First-principles data

- Cl3 Cs2 F3 Pt1 [#42]: PBEsol computed minimum vertical band gap 2.009 eV
- Ga3PAs2 [Imm2]: B3LYP computed minimum vertical band gap 2.003 eV
- MgPbSe$_{2}$ [R$\bar{3}$m]: LDA computed minimum vertical band gap 0.918 eV
- HCdOCl [P6$_{3}$mc]: TPSS computed minimum vertical band gap 2.762 eV
- AuGaZr$_{2}$O$_{6}$ [Pmm2]: PBE computed minimum vertical band gap 0.672 eV
- 4H-ZnS [P63mc], +1.5% biaxial strain in the (0001) plane: TPSS computed minimum vertical band gap 2.270 eV; vs measured: unstrained ZnS (4H, P63mc): band gap = 3.85 eV
- thallium thiogallate (TlGaS$_{2}$) [I4/mcm], cell parameters taken from TlGaSe$_{2}$: GW (G₀W₀@PBE) computed minimum vertical band gap 1.656 eV; vs measured: unstrained TlGaS2 (monoclinic, C2/c): smallest direct gap = 2.62 eV (single crystal, low temperature, exciton peak plus estimated exciton binding energy, exciton absorption)
- potassium hexachlorotitanate(IV) (K$_{2}$TiCl$_{6}$) [P2$_{1}$/c]: HSEsol computed minimum vertical band gap 3.500 eV
- lanthanum scandium oxide (LaScO$_{3}$) [P3m1]: LDA computed minimum vertical band gap 3.812 eV; vs measured: LaScO3 (Pnma): band gap = 6.0 eV (onset of optical conductivity)
- scandium orthotantalate (ScTaO$_{4}$) [I4$_{1}$md]: PBEsol computed minimum vertical band gap 3.357 eV
- cubic strontium zirconium trioxide: LDA computed minimum vertical band gap 3.542 eV
- Si$_{3}$P$_{4}$ [P6$_{3}$/m], at p = 4 GPa: HSE06+D3(BJ) computed minimum vertical band gap 0.587 eV
- In$_{3}$GaSe$_{4}$ [P3m1]: HSE06@PBE computed minimum vertical band gap 0.922 eV
- Li2TaNbO6 [Fm-3m]: GW (G₀W₀@PBE) computed minimum vertical band gap 2.901 eV
- Sb3InSe2Te4, sheet, +1.5% uniaxial strain in its plane, at right angles to a shortest lattice vector: HSE06@PBE computed minimum vertical band gap 1.366 eV
- Cd2SeTe [P-4m2]: r2SCAN computed minimum vertical band gap 0.980 eV